DFT results

With HSE06, we obtain for Cu2InGaS4 in I-4 (-0.75% uniaxial strain along [110]) a calculated direct band gap of 1.725 eV, an E(ε) − E(0) of 0.294 meV per atom and a uniaxial stress (tension positive) of -0.634 GPa. Calculations on ZnHfO₃ in R3c with PBEsol yield a calculated direct band gap of 3.530 eV. With PBEsol, we obtain for GaAlN2 in R3m (at 6 GPa) a calculated direct band gap of 2.845 eV. Calculations on Al₂InGa₂As₅ in Cm ((010) in-plane biaxial strain of +1.2%) with HSE06 yield a calculated direct band gap of 1.315 eV, an E(ε) − E(0) of 3.215 meV per atom and an average in-plane stress (tensile positive) of 1.767 GPa. Calculations on FeSi-type RuGe (uniaxially strained by -1% along [001]) with PBEsol (remark: doubtful: the gap is so narrow that the bands may be crossed or inverted) yield a calculated direct band gap of 0.246 eV. Measurements on unstrained RuGe (B20 cubic, P213) find a band gap of 0.15 eV (ceramic, electrical resistivity). With vdW-DF2, we obtain for BaS₂ in I4/mcm ((001) in-plane biaxial strain of +1%) a calculated direct band gap of 1.901 eV. Calculations on MgInGaO4 in R3m (-1% biaxial strain in the (0001) plane) with MS2 yield a calculated direct band gap of 2.543 eV. Calculations on AlSb in P42/mnm with LDA yield a calculated direct band gap of 0.955 eV. In experiments on AlSb (zincblende, F-43m), the smallest direct gap is 2.22 eV (298 K, electroreflectance).